Calculated properties

## Y3InN4 in Cmmm
MACE-MPA-0+D3(BJ) (machine-learned potential) results
energy relative to the C2/m order with 42% unlike pairs: 0.619 meV/atom

## Na3OI in Pm-3m, +2.4% biaxial strain in the (001) plane
GW (G₀W₀@PBE) results
calculated band gap: 3.02 eV

## CaMn2O3 in P21/m
PBE+U results
volume: 14.5 Å³ per atom

## ordered SnS1.5Se0.5 in P3m1
PBE+D3(BJ) results
remark: doubtful: the gap is so narrow that the bands may be inverted
electron effective mass: 0.34 electron masses

## WPt3Si4 in Pm
PBE results
density of states within about 0.2 eV of the Fermi level: 0.428 states/eV per atom

## CuAu-I ordered Ga0.5In0.5As in P-4m2, at 1.5 GPa
r2SCAN results
remark: without LO-TO splitting
highest zone-center phonon: 255 cm⁻¹

## YAlN2 in P3m1, -2.4% biaxial strain in the (0001) plane, other dimensions held
PBEsol results
hole mass (harmonic mean over directions): 1.269 m_e
energy relative to the unstrained cell: 16.86 meV/atom
mean in-plane stress, positive in tension: -7.900 GPa

## α-silicon nitride in P31c, -3% biaxial strain in the (0001) plane, other dimensions held
HSE06@PBE results
calculated smallest direct gap: 6.568 eV
experimental value: unstrained Si3N4 (P31c): optical gap 5.6 eV (powder, diffuse reflectance edge)

## Mg2SnSiN4 in I-4
LDA results
volume: 11.9 Å³ per atom

## ordered Sn0.125Ge0.875 in Amm2, -2% uniaxial strain along [100]
PBEsol results
volume: 24.1 Å³ per atom

## Ru9Pt in P-6m2, at 4.5 GPa
PBE results
calculated band gap: 0.00 eV

## RuCoAl2 in P4/mmm, at 6 GPa
PBE results
volume: 12.3 Å³ per atom

## W2Mo2S3Te5 in Pm, -1.5% uniaxial strain along [100]
r²SCAN+D3(BJ) results
calculated smallest direct gap: 1.008 eV

## TiAl3O6 in R3, +2.25% biaxial strain in the (0001) plane
MACE-MPA-0 (machine-learned potential) results
volume: 9.4 Å³ per atom

## TiCrAlC in P3m1, +3% uniaxial strain along [0001], other dimensions held
PBEsol results
density of states within about 0.4 eV of the Fermi level: 0.641 states/eV per atom
energy relative to the unstrained cell: 10.09 meV/atom
uniaxial stress, positive in tension: 8.749 GPa

## Pb2SSe in P4/nmm, -1.5% biaxial strain in the (001) plane
r2SCAN results
lattice constant a: 4.234 Å
lattice constant c: 12.21 Å
density: 7.969 g/cm³
mean distance to the nearest neighbour: 2.978 Å
shortest distance from S to its first shell of neighbours: 2.962 Å
longest distance from S to its first shell of neighbours: 3.027 Å

## MnP-type iron arsenide in Pnma, -1.5% biaxial strain in the (100) plane
LAK results
largest spin moment on one atom: 1.845 μB
experimental value: unstrained FeAs (MnP type, Pnma): ordered moment 0.5 μB (for Fe, double-helical spin order)

## ordered TiGe0.5Si1.5 in P2/c, +3% biaxial strain in the (001) plane
r2SCAN results
lattice constant a: 4.983 Å
lattice constant b: 8.577 Å
lattice constant c: 4.930 Å
density: 4.613 g/cm³
mean distance to the nearest neighbour: 2.561 Å
shortest distance from Ti to its first shell of neighbours: 2.563 Å

## full-Heusler TaRu2Al, at 10 GPa
PBE results
remark: without LO-TO splitting
highest zone-center phonon: 316 cm⁻¹

## SnVS3Se in P3m1, at 6 GPa
LDA results
magnetic moment: 0.00 μB per atom

## Al3Ge2 in P4/mbm
r2SCAN results
volume: 17.5 Å³ per atom

## LaCrZnAl3 in Pmma
PBE results
formation energy: -0.20 eV per atom

## FePdAs2Se2 in P2_1, at 7.5 GPa
PBEsol results
electron effective mass: 1.03 electron masses

## PbHf4C3Ge2 in R3m, at 6 GPa
r²SCAN+rVV10 results
density of states within about 0.2 eV of the Fermi level: 0.372 states/eV per atom